According to DFT (PBE), the (11-20) surface of Al2CS [R3m] (3.5 Å film) has a mean nearest-neighbour (NN) spacing of 2.011 Å, a height difference between the highest and lowest nuclei in the film of 2.360 Å and a shortest interatomic contact of 1.922 Å.
According to DFT (PBEsol), Al₇P₂As₂Sb₃ [R3m] has a formation energy from the elements of -0.27 eV/atom.
According to PBE+D3(BJ), a Sb atom occupying a Se lattice site (Sb_Se) (site 2 of 3) in MoWSSe₃ [P3m1] (site fraction 1/12) has a cell length a of 3.264 Å, a unit-cell parameter c of 12.54 Å, an average distance from the dopant site to its 3 nearest neighbors of 2.752 Å and a ΔV/V (per-atom volumes) of 0.676 %.
According to PET-MAD-S 1.6 (machine-learned potential), a B atom occupying a C lattice site (B_C) in B1 hafnium(IV) carbide (site fraction 1/16) has a substitution energy of 1.44 eV.
At the DFT (PBE) level, a (010) surface slab of NiPdGeSi (film thickness ~12 Å, plane indexed on the ordered lattice, Ta replacing the outermost Ge atoms) shows a magnetic moment per atom of 0.13 μ_B/atom.
At the PBE0@PBE level, the (11-20) surface of NaYS2 [R-3m] (4.0 Å film) shows a computed bandgap of 4.89 eV. When NaYS2 (R-3m) is measured, the band gap is 4.01 eV (doped, band edge in photoluminescence excitation).
At the PBE+D3(BJ) level, 1T-SnSe2 [P-3m1] shows a cell volume per atom of 25.6 Å³ per atom. In experiments on it, the volume is 25.74 Å³/atom (diffraction).
According to PBE0, the (110) surface of CsLiCrO4 [F-43m] (8.7 Å film) (remark: doubtful) has an EA of 3.57 eV.
According to SevenNet-l3i5 (machine-learned potential), a neutral O interstitial in InGa3GeO8 [P1] (26-atom cell, from the pure elements) has an energy of formation of 1.40 eV.
At the HSE06@PBE level, a two-dimensional crystal of Ga₆Se₅S shows a computed bandgap of 2.57 eV.
According to r2SCAN+SOC, a W atom occupying a Nb lattice site (W_Nb) in MoNbN₂ [P6̄m2] (site fraction 1/8) has a N(E) within ~0.4 eV of E_F of 0.420 states/eV per atom.
At the PBE0@PBE level, alpha-germanium(II) selenide shows a computed bandgap of 1.71 eV. In experiments on GeSe (Pnma), the band gap is 1.0 eV (single crystal, optical absorption).